Simulation summary

Compound  Symmetry  Case  Functional  Remark  Result  experiment
BiAlTe<sub>3</sub>  P2<sub>1</sub>/m  -  PBEsol  -  volume 36 Å³/atom  -
In3AlO6  R-3  -  MACE-MPA-0 (machine-learned potential)  -  bulk modulus 158 GPa  -
pyrite-type SiN<sub>2</sub>  -  uniaxial [110] strain of +1.5%  DD-RSH-CAM  -  calculated band gap 7.4 eV  -
Ba<sub>2</sub>Rh<sub>2</sub>Zn  R-3m  -  SevenNet-0 (machine-learned potential)  doubtful: it relaxed to a cell whose proportions differ from the given one's by over 8%  lowest optical phonon at the zone centre (negative if imaginary) 32.70 cm⁻¹  -
Cd<sub>2</sub>Zn<sub>3</sub>Al  R-3m  -  r²SCAN  -  volume 18 Å³/atom  -
K<sub>2</sub>NaAuO  P4/mmm  -  PBEsol  -  electron effective mass 0.33 m_e  -
AlB2-type ScB<sub>2</sub>  -  uniaxial [0001] strain of +3%  OFR2  -  volume 10 Å³/atom  unstrained ScB2 (P6/mmm): volume = 10.08 Å³/atom (diffraction)
Hf<sub>2</sub>ZrCu  P4/mmm  -  PBEsol  -  resistivity at 300 K 41 μΩ cm  -
In<sub>4</sub>AlPAs<sub>4</sub>  Imm2  -  SOGGA11  -  lowest optical phonon at the zone centre (negative if imaginary) 19.95 cm⁻¹  -
RuAl<sub>2</sub>  Fddd  -  LDA  -  formation energy -0.7 eV/atom  -
Fr<sub>2</sub>BiP<sub>2</sub>  Fmmm  -  PET-MAD-S 1.6 (machine-learned potential)  -  formation energy -0.4 eV/atom  -
NaAuTe  F-43m  -  PBEsol  without LO-TO splitting  highest zone-center phonon 186 cm-1  -
Ga<sub>2</sub>AlB<sub>2</sub>P<sub>5</sub>  Cm  -  r²SCAN  -  formation energy -0.4 eV/atom  -
Pt2Si  Fm-3m  -  PBEsol+SOC  -  density of states within about 0.2 eV of the Fermi level 0.512 states/eV per atom  -
Mo2S2SeTe  Cm  -  r²SCAN+D3(BJ)  -  lowest optical phonon at the zone centre (negative if imaginary) 110.2 cm⁻¹  -
IrGe  P4/nmm  -  MACE-MPA-0 (machine-learned potential)  -  volume 16 Å³/atom  IrGe (Pnma): volume = 15.37 Å³/atom (diffraction)